Computed values

Within WC, BeZnSe2 (space group P3m1) (-3% uniaxial strain along [0001]) is found to have a calculated energy gap of 2.33 eV.

Within PBEsol, ScTaO4 (scandium tantalate) (space group I41/amd) (remark: without LO-TO splitting) is found to have a highest-frequency Γ mode without LO–TO splitting of 942 cm-1.

Cd3Sn (space group Pm-3m) was studied in MS-B86bl (remark: doubtful), where its D(E) averaged from about 0.2 eV below to about 0.2 eV above E_F equals 0.446 states/eV per atom and its mean magnitude of the group velocity on the Fermi surface equals 11.89 10⁵ m/s.

Within HSE06, ordered NaBeAs0.25P0.75 (space group Imm2) is found to have a polycrystalline longitudinal elastic wave velocity v_l of 6.740 km/s, a transverse elastic wave velocity in the polycrystal of 4.145 km/s and a θ_D^el of 524.6 K.

SnPtGe (space group F-43m) was studied in HSE06, where its volume per atom equals 20.4 Å³/atom.

HgPbS2 (space group P-4m2) was studied in N12, where its calculated minimum direct energy gap equals 1.175 eV.

Within HSEsol, MoP2 (molybdenum diphosphide) (space group C2/m) is found to have a calculated energy gap of 0.00 eV. In the lab, MoP2 (orthorhombic Cmc21) shows a band gap of 0 eV (metallic, no gap).

PrInSe2 (space group Amm2) was studied in r2SCAN, where its volume per atom equals 26.1 Å³/atom.

Li2NaZnF6 (space group Fm-3m) was studied in r2SCAN (remark: without LO-TO splitting), where its highest-frequency Γ mode without LO–TO splitting equals 543 cm-1.

ZnSc2Au (space group Fm-3m) was studied in PBEsol, where its volume per atom equals 18.5 Å³/atom.

HfZr4MoN6 (space group P3m1) was studied in PET-MAD-S 1.6 (machine-learned potential), where its volume per atom equals 11.6 Å³/atom.

Within HSE06, SrS (space group R3m) is found to have a calculated minimum direct energy gap of 4.096 eV. When SrS (phase not stated) is measured, the smallest direct gap is 4.83 eV (2 K, at X).

Within PBEsol, VCrB2 (space group Amm2) (10 GPa) is found to have a lowest zone-centre optic mode frequency (negative when imaginary) of 290.6 cm-1.

ordered CrAl0.5Ga0.5S3 (space group Cm) was studied in HSE06, where its calculated energy gap equals 2.04 eV.

Within HSE06, EuLiSF (space group P4/nmm) is found to have a stiffness matrix element C44 of 35.95 GPa, a maximum spin magnetic moment on a single atom of 6.861 μ_B, an isotropic Poisson ratio (VRH) of 0.238, a polycrystalline longitudinal elastic wave velocity v_l of 4.422 km/s, a transverse elastic wave velocity in the polycrystal of 2.591 km/s and a θ_D^el of 330.1 K.

BiSeCl (bismuth selenochloride) (space group P63mc) was studied in r2SCAN+D4, where its heat of formation equals -0.79 eV/atom.